DFT results

formula & space group & system & method & remark & result & experiment \\
\hline
K2GeF6 & P-3m1 & -0.75% uniaxial strain along [0001] & DFT (PBEsol) & - & average volume per atom 14.1 A^3/atom & unstrained K2GeF6 (P-3m1): volume = 14.13 Å³/atom (diffraction) \\
rhombohedral rhodium sulfide (Rh$_2$S$_3$) & R$\bar{3}$c, #167 & - & DFT (PBE) & - & calculated E$_g$ 0.45 eV & Rh2S3 (Pbcn): band gap = 0.8 eV (300 K, thermal activation) \\
monoclinic Cd$_3$Se$_3$O$_{10}$ & P2$_1$, #4 & -4.5% equibiaxial strain in (010), other strain components zero & DFT (PBEsol) & - & mean nearest-neighbour distance 1.790 angstrom; minimum first-shell distance around O 1.649 angstrom; first-shell O bond distance (max.) 1.763 angstrom & - \\
rhombohedral GaInNAs & R3m, #160 & (0001)-plane biaxial strain: -2% & DFT (PBE) & - & DOS within ~0.2 eV of E$_F$ 0.119 states/eV per atom; E(ε) − E(0) 8.957 meV per atom; average in-plane normal stress (+ tensile, − compressive) -3.656 GPa & - \\
La3MnBr3 & Pm-3m & spins ferromagnetic & DFT (PBE) & doubtful & magnetic moment 0.17 μ_B/atom & - \\
trigonal chromium tungsten molybdenum nitride (Cr$_2$WMoN$_4$) & P3m1, #156 & -3% equibiaxial strain in (0001), other strain components zero & r2SCAN meta-GGA & - & DOS within ~0.2 eV of E$_F$ 0.469 states/eV per atom & - \\
tetragonal La$_2$PdZn intermetallic & P4/mmm, #123 & - & DFT (PBE) & - & calculated E$_g$ 0.00 eV & - \\
hexagonal Hg$_3$Sr$_3$As$_2$P & P$\bar{6}$, #174 & cell parameters taken from Ca$_3$Hg$_3$As$_2$P & r2SCAN meta-GGA & - & DOS within ~0.2 eV of E$_F$ 0.344 states/eV per atom & - \\
hexagonal sodium arsenide (Na$_3$As) & P6$_3$/mmc, #194 & - & PET-OMAD-S (machine-learned potential) & - & formation energy per atom -0.40 eV/atom & formation enthalpy = -205 kJ/mol (single crystal, 298.15 K) \\
rhombohedral Sb & R$\bar{3}$m, #166 & +2% strain along [11$\bar{2}$0], no Poisson relaxation & PET-OMAD-S (machine-learned potential) & - & E(ε) − E(0) 3.125 meV per atom; stress along the uniaxial loading direction (positive for tension) 1.625 GPa & - \\
rhombohedral Li$_2$GeWSe$_6$ & R3, #146 & - & PET-OMat-S (machine-learned potential) & - & average volume per atom 23.3 A^3/atom & - \\
WSnSe4 & - & sheet & DFT (PBE) & - & DOS within ~0.2 eV of E$_F$ 0.447 states/eV per atom & - \\
CdMnS2 & Cm & - & r²SCAN0 & - & calculated E$_g$ 3.89 eV & Mn0.5Cd0.5S (alloy): optical gap = 2.24 eV (powder, direct-gap plot, (αhν)^2, diffuse reflectance Tauc plot) \\
cubic titanium vanadium carbide (Ti$_3$VC$_4$) & Pm$\bar{3}$m, #221 & - & SevenNet-0 (machine-learned potential) & - & average volume per atom 9.9 A^3/atom & - \\
PbGeCO & P3m1 & - & rev-vdW-DF2 & - & formation energy per atom -0.09 eV/atom & - \\
hexagonal ordered In$_{0.5}$Ga$_{0.5}$Te & P6$_3$mc, #186 & - & PBE+D3(BJ) & - & lowest zone-centre optic mode frequency (negative when imaginary) 18.82 1/cm & - \\